Within MACE-MPA-0 (machine-learned potential), VWN₂ (P3̄m1) is found to have an elastic modulus C44 of 163.7 GPa, a ν_VRH of 0.313, a vL (polycrystal) of 7.214 km s⁻¹, a polycrystalline transverse sound velocity of 3.761 km s⁻¹ and a Debye characteristic temperature from elastic data of 591.0 K.

Cu₃SbSe₄ (R3m) (under an applied pressure of 4.5 GPa) was studied in PBE, where its calculated band gap equals 0.0 eV. In experiments on Cu3SbSe4 (I-42m) at ambient pressure, the band gap is 0.31 eV (300 K, reported gaps scatter widely, probably defects, absorption).

Within PBE, NdCoGa₃ (Pm3̄m) is found to have a cell length a of 6.449 Å.

Within SevenNet-l3i5+D3(BJ) (machine-learned potential), wurtzite cadmium(II) telluride (remark: without LO-TO splitting) is found to have a maximum zone-center phonon frequency (no LO-TO splitting) of 145 cm^-1. Measurements on CdTe (F-43m) find a highest zone-centre phonon of 141 cm⁻¹ (Raman scattering).

Within r²SCAN+D3(BJ), CsAuAgCl₃ (Ama2) (biaxial ε∥ = +2.4%, (001) plane) is found to have a calculated minimum direct band gap of 2.432 eV.

Within r2SCAN, zircon-type LuVO4 (I41/amd) (+1.5% uniaxial strain along [001]) is found to have a calculated minimum direct band gap of 3.280 eV. Measurements on unstrained LuVO4 (I41/amd) find a band gap of 3.8 eV (single crystal).

HfSnSe₄ (Cmmm) was studied in PET-OMAD-S (machine-learned potential), where its volume per atom equals 26 A^3/atom.

cubic strontium titanium oxide (Pm3̄m) (under an applied pressure of 5 GPa) was studied in rev-vdW-DF2, where its effective mass of electrons equals 0.54 m0. In the lab, SrTiO3 (Pm-3m) shows an electron mass of 1.8 mₑ (roughly, a density-of-states mass, at light doping, below 9 K, from the electronic specific heat, on Nb-doped single crystals).

ordered Ga₀.₄Al₀.₆P₀.₄As₀.₆ (R3m) was studied in PBE, where its effective mass of electrons equals 0.11 m0.

Within r2SCAN, ordered Sn₀.₅Ge₀.₅ (P2/c) (remark: doubtful: it includes the strain energy of another functional's geometry) is found to have a formation energy per atom of 0.3 eV/atom.

Within LDA, ordered In₀.₅Ga₀.₅As₀.₅Sb₀.₅ (P3m1) is found to have a lowest optical phonon frequency at Γ (imaginary shown as negative) of 39.01 cm^-1.

Within PBEsol, HfSiS (P4/nmm) (+2% biaxial strain in the (001) plane) is found to have an energy difference ΔE with respect to the unstrained lattice of 12.35 meV per atom and a mean in-plane stress (negative in compression) of 5.883 GPa.

PbZnO₂ (P4mm) was studied in rev-vdW-DF2, where its cell length a equals 4.009 Å, its unit-cell edge length c equals 4.073 Å, its ρ equals 7.726 g/cm³ and its avg. NN distance rNN equals 2.118 Å.

ZrWAl₆ (C2/m) (biaxial ε∥ = +1%, (001) plane) was studied in PBEsol, where its volume per atom equals 16 A^3/atom.

Within r2SCAN, ScLaBiFeO₆ (R3) (uniaxially strained by +1.5% along [0001]) (remark: not the ground state) is found to have a volume per atom of 13 A^3/atom.

Within LDA (VWN), GaP (I4mm) (at 1.5 GPa) is found to have a total density of states (TDOS) at EF of 0.406 states/eV per atom and an average Fermi velocity of 7.931 10⁵ m/s.

Within PBEsol, YLuO₃ (P6₃/mmc) (uniaxial [0001] strain of -3.6%, laterally clamped) is found to have an energy difference ΔE with respect to the unstrained lattice of 13.67 meV per atom and a uniaxial stress σ (positive in tension) of -8.220 GPa.

Within SevenNet-l3i5 (machine-learned potential), ordered HgS₀.₅Se₀.₅ (P4/nmm) (remark: without LO-TO splitting) is found to have a maximum zone-center phonon frequency (no LO-TO splitting) of 230 cm^-1.

Within LDA, cristobalite-type boron orthophosphate is found to have a volume per atom of 10 A^3/atom. In the lab, it shows a volume of 10.38 Å³/atom (diffraction).

La₂TiInO₆ (R3̄) was studied in SevenNet-l3i5 (machine-learned potential) (remark: without LO-TO splitting), where its maximum zone-center phonon frequency (no LO-TO splitting) equals 473 cm^-1.

Within PBEsol, ordered Sc₀.₆Ga₀.₄N (R3̄m) (fixed Sc₃In₂N₅ cell) is found to have an effective mass of electrons of 0.48 m0.

Within PBEsol, an atomically thin sheet of cadmium(II) selenide (CdSe) is found to have an ionization potential (IP) of 5.1 eV.

Ca₂P (R3̄m) was studied in PBE+D3(BJ), where its lowest optical phonon frequency at Γ (imaginary shown as negative) equals 159.1 cm^-1.

MoGeSi (Cm) was studied in PW91, where its N(E) within ~0.2 eV of EF equals 0.115 states/eV per atom.

ordered Mg₀.₅Hg₀.₅Se₀.₇₅Te₀.₂₅ (Pm) was studied in MACE-MPA-0 (machine-learned potential), where its formation energy per atom equals -0.7 eV/atom.

Within PET-OMat-S (machine-learned potential), delta-tantalum(III) nitride is found to have a volume per atom of 11 A^3/atom. When TaN (P6/mmm) is measured, the volume is 11.31 Å³/atom (diffraction).

ordered GaP₀.₈₇₅As₀.₁₂₅ (Cm) was studied in GFN1-xTB (tight binding), where its volume per atom equals 23 A^3/atom.

Within GFN1-xTB (tight binding), fluorite-type nickel disilicide (biaxial ε∥ = -1.5%, (001) plane) is found to have a volume per atom of 15 A^3/atom. As measured, unstrained NiSi2 (Fm-3m) has a volume of 13.17 Å³/atom (diffraction).

Within PBEsol, Co₃PdMn₂ (P3m1) (+4.5% [0001]/[112̄0] shear strain) is found to have a net magnetic moment μ of 0.9 μB per atom.

Within GFN1-xTB (tight binding), Al4P3As (Amm2) is found to have an arithmetic mean of the Voigt and Reuss shear moduli of 36.03 GPa, a Hill-averaged Young's modulus of 92.15 GPa, a ν_VRH of 0.279, a Vickers hardness predicted by an empirical model of 5.440 GPa, a vL (polycrystal) of 6.633 km s⁻¹ and a polycrystalline transverse sound velocity of 3.673 km s⁻¹.

Within PBE+SOC, TiTa (Cmmm) is found to have a N(E) within ~0.2 eV of EF of 1.739 states/eV per atom and an average Fermi velocity of 3.314 10⁵ m/s.

ordered CrSe₀.₅Te₀.₅ (Pmn2₁) (uniaxially strained by +0.8% along [100]) was studied in PBEsol, where its N(E) within ~0.2 eV of EF equals 0.691 states/eV per atom, its maximum local spin moment equals 3.260 Bohr magnetons, its energy difference ΔE with respect to the unstrained lattice equals 0.211 meV per atom and its uniaxial stress σ (positive in tension) equals 0.364 GPa.